When GaAlP2 in P-4m2 is calculated with r2SCAN, the cell volume per atom is 20 A^3/atom.
We ran PBEsol on Cd5Sn in R32 (-1% biaxial strain in the (0001) plane) and found that its cell volume per atom is 22 A^3/atom.
We ran PET-OMAD-S (machine-learned potential) on CoSbS in P213 and found that its cell volume per atom is 16 A^3/atom. When CoSbS (Pmn21) is measured, the volume is 17.15 Å³/atom (diffraction).
We ran PET-MAD-S 1.6 (machine-learned potential) on ScAlN2 in P4/mmm (-2% biaxial strain in the (001) plane) and found that its cell volume per atom is 10 A^3/atom.
We ran rigid-ion Morse (force field) on ScAlO3 in C2/m (-2% uniaxial strain along [010]) and found that its cell volume per atom is 10 A^3/atom. Measurements on unstrained ScAlO3 (Pnma) find a volume of 9.30 Å³/atom (diffraction).
We ran PBEsol on Pd2Ge in P63/mmc and found that its cell volume per atom is 15 A^3/atom.
When Cd5S3SeTe in Imm2 is calculated with Stillinger-Weber (force field), the cell volume per atom is 27 A^3/atom.
We ran LDA on TiNiSi4 in Amm2 (at 2 GPa) and found that its cell volume per atom is 13 A^3/atom.
When Ni2In3 in P-3m1 (at 4 GPa) is calculated with PBE, the cell volume per atom is 18 A^3/atom. In the lab, Ni2In3 (P-3m1) at ambient pressure shows a volume of 17.65 Å³/atom (diffraction).
We ran PBEsol on Ga2Al5As5Sb2 in R3m and found that its cell volume per atom is 24 A^3/atom.
When nantokite (CuCl) (started as zinc blende) is calculated with GFN1-xTB (tight binding), the cell volume per atom is 21 A^3/atom. When it is measured, the volume is 19.90 Å³/atom (diffraction).
We ran PBE on orthorhombic NiGe in Pnma (-2% biaxial strain in the (010) plane) and found that its cell volume per atom is 14 A^3/atom. As measured, unstrained NiGe (Pnma) has a volume of 13.40 Å³/atom (diffraction).
When W2GeSiO8 in Pmmm is calculated with PET-OMAD-S (machine-learned potential), the cell volume per atom is 10 A^3/atom.
We ran MACE-MPA-0 (machine-learned potential) on KLaTe2 in R-3m (+3% uniaxial strain along [1-100]) and found that its cell volume per atom is 41 A^3/atom. Measurements on unstrained KLaTe2 (R-3m) find a volume of 38.36 Å³/atom (diffraction).
We ran PET-MAD-S 1.6 (machine-learned potential) on TiTa2Nb2Ru5 in P4/mmm and found that its cell volume per atom is 16 A^3/atom.
We ran SevenNet-0 (machine-learned potential) on Li2NbSbO6 in R3 (R3 order with 54% unlike pairs) and found that its cell volume per atom is 12 A^3/atom.
We ran LDA on InPbTe in R-3m (at 6 GPa) (remark: doubtful: it relaxed to a cell whose proportions differ from the given one's by over 8%) and found that its cell volume per atom is 31 A^3/atom.
When ReVS2Se2 in P3m1 (at 1.5 GPa) is calculated with LDA, the cell volume per atom is 17 A^3/atom.
We ran PBE+rVV10L on rhombohedral Bi in R-3m and found that its cell volume per atom is 36 A^3/atom. When it is measured, the volume is 35.07 Å³/atom (78 K, diffraction).
We ran PET-OMat-S+D3(BJ) (machine-learned potential) on CuGa5Te8 in P-42m and found that its cell volume per atom is 29 A^3/atom.
When BaMg2Bi2 in P-3m1 (+3% biaxial strain in the (0001) plane) is calculated with PBE+D3(BJ), the cell volume per atom is 35 A^3/atom. In the lab, unstrained BaMg2Bi2 (P-3m1) shows a volume of 33.63 Å³/atom (diffraction).
When In2Ga2PSbAs2 in C2 (+0.5% uniaxial strain along [010]) is calculated with PBE, the cell volume per atom is 27 A^3/atom.
When MnPtPd2Ni4 in P4mm is calculated with PET-OMat-S (machine-learned potential), the cell volume per atom is 13 A^3/atom.
We ran PBEsol on Sr2SnZrO6 in P4/mmm (at 12 GPa) and found that its cell volume per atom is 13 A^3/atom.